{"formula": "tetragonal NbVAl2", "sg": "No. 139", "xc": "PET-MAD-S 1.6 (machine-learned potential)", "remark": "doubtful: the cell is unstable against strain in DFT", "elastic constant C11 [GPa]": 130.4, "elastic constant C12 [GPa]": 176.9, "elastic constant C13 [GPa]": 104.3, "elastic constant C33 [GPa]": 201.7, "elastic constant C44 [GPa]": 97.02}
{"formula": "triclinic AgAuBr2Cl2", "sg": "No. 2", "case": "-1.5% biaxial strain parallel to (001)", "xc": "PET-MAD-S 1.6+D3(BJ) (machine-learned potential)", "remark": "without LO-TO splitting", "top optical phonon [cm-1]": 332}
{"formula": "Ga2Al3Sb3As2", "sg": "Imm2", "xc": "PBEsol", "longitudinal speed of sound in a polycrystal [km/s]": 4.734, "transverse speed of sound in a polycrystal [km/s]": 2.691, "elastic Debye temperature [K]": 299.6}
{"formula": "ilmenite magnesium titanate", "case": "[0001] axis strained uniaxially by -3%", "xc": "PET-MAD-S 1.6 (machine-learned potential)", "volume [Å³/atom]": 10.0, "expt.": "unstrained MgTiO3 (R-3): volume 10.25 Å³/atom (diffraction)"}
{"formula": "orthorhombic tungsten trioxide", "sg": "No. 60", "xc": "PBEsol", "volume [Å³/atom]": 13.7, "expt.": "WO3 (P21/c): volume 13.22 Å³/atom (diffraction)"}
{"formula": "orthorhombic MgCd2Zn2S5", "sg": "No. 44", "case": "-0.5% biaxial strain parallel to (001)", "xc": "PET-OMat-S (machine-learned potential)", "remark": "without LO-TO splitting", "top optical phonon [cm-1]": 376}
{"formula": "cubic PtAg3", "sg": "No. 221", "xc": "HSE06", "volume [Å³/atom]": 16.8}
{"formula": "cubic TaRuAs", "sg": "No. 216", "xc": "r2SCAN", "density [g/cm³]": 11.31, "mean distance to the nearest neighbour [Å]": 2.572, "lattice constant a [Å]": 5.940, "mean distance from the As site to its 4 nearest neighbours [Å]": 2.572}
{"formula": "MgAs2P2", "sg": "P21/c", "xc": "HSE06", "highest zone-centre vibration of the computed cell [cm⁻¹]": 441.5, "energy of mixing from MgP4 and MgAs4 in the P21/c structure [meV/atom]": 34.67}
{"formula": "CsCl-type rubidium hydride", "xc": "HSE06", "volume [Å³/atom]": 23.2, "expt.": "RbH (Fm-3m): volume 27.35 Å³/atom (298 K, diffraction)"}
{"formula": "PtCoO2", "sg": "R-3m", "case": "at 15 GPa", "xc": "LDA", "theoretical band gap [eV]": 0.00, "expt.": "PtCoO2 (delafossite 3R, R-3m) at ambient pressure: band gap 0 eV (metallic, no gap)"}
{"formula": "orthorhombic Ta3W2Mo", "sg": "No. 65", "xc": "r2SCAN", "density of states within about 0.4 eV of the Fermi level [states/eV per atom]": 0.658, "highest zone-centre vibration of the computed cell [cm⁻¹]": 233.4, "energy of mixing from W5Mo and Ta5Mo in the Cmmm structure [meV/atom]": -116.5}
{"formula": "monoclinic Na4Cd2S2TeSe", "sg": "No. 8", "xc": "PET-OMat-S (machine-learned potential)", "elastic Debye temperature [K]": 208.0}
{"formula": "tetragonal AlGa2PAs2", "sg": "No. 119", "case": "[100] axis strained uniaxially by +2%", "xc": "r2SCAN", "lattice constant c [Å]": 16.65, "density [g/cm³]": 4.333, "mean distance to the nearest neighbour [Å]": 2.419, "shortest distance from P to its first shell of neighbours [Å]": 2.387, "longest distance from P to its first shell of neighbours [Å]": 2.406, "mean transverse strain [%]": -0.454}
{"formula": "monoclinic Eu4Pt", "sg": "No. 10", "xc": "PBEsol", "volume [Å³/atom]": 35.5}
{"formula": "rhombohedral MgCd3HgTe5", "sg": "No. 160", "xc": "PBEsol", "remark": "without LO-TO splitting", "top optical phonon [cm-1]": 259}